Calculated properties

At the PET-MAD-S 1.6 (machine-learned potential) level, La3YPo4 [Pm-3m, no. 221] shows a volume of 34.9 Å³ per atom. At the PET-MAD-S 1.6 (machine-learned potential) level, ZrIrAs [P-6m2, no. 187] shows a volume of 16.9 Å³ per atom. At the MACE-MPA-0 (machine-learned potential) level, Ba8Zn3HgO12 [P1, no. 1] shows a volume of 18.9 Å³ per atom. According to HSE06, Cs2ZnSnTe2Se2 [C2, no. 5] has a volume of 36.7 Å³ per atom. According to PBEsol, Ni4Au3Al [Fmmm, no. 69] has a volume of 13.2 Å³ per atom. According to HSE06, Ca2RuAlO6 [Fm-3m, no. 225] (remark: not the ground state) has a volume of 10.8 Å³ per atom. According to HSE12s, Zr5Ta3C4 [Cm, no. 8] has a volume of 15.7 Å³ per atom. According to PET-MAD-S 1.6 (machine-learned potential), In2Ga3AsSb4 [R3m, no. 160] has a volume of 30.0 Å³ per atom. At the PET-OMat-S (machine-learned potential) level, MgAu2Bi [P4/mmm, no. 123] shows a volume of 21.3 Å³ per atom. According to PBEsol, CaMgAu2 [R-3m] has a volume of 21.2 Å³ per atom. According to GFN1-xTB (tight binding), InAl3GaBP6 [Cm] has a volume of 20.7 Å³ per atom. Experiment gives MgTe (P63mc) a volume of 32.42 Å³/atom (diffraction). At the PBEsol level, NaCl-type MgTe shows a volume of 25.7 Å³ per atom. According to r2SCAN+D3(BJ), Ga2Te5 [C2/m] has a volume of 32.1 Å³ per atom. At the Stillinger-Weber (force field) level, CdZn4Se4Te [I-4m2, no. 119] shows a volume of 24.9 Å³ per atom. According to HISS, Zr6CN4O [C2, no. 5] has a volume of 12.0 Å³ per atom. According to r2SCAN, Au4In2SnSb [I4/mmm, no. 139] has a volume of 23.0 Å³ per atom.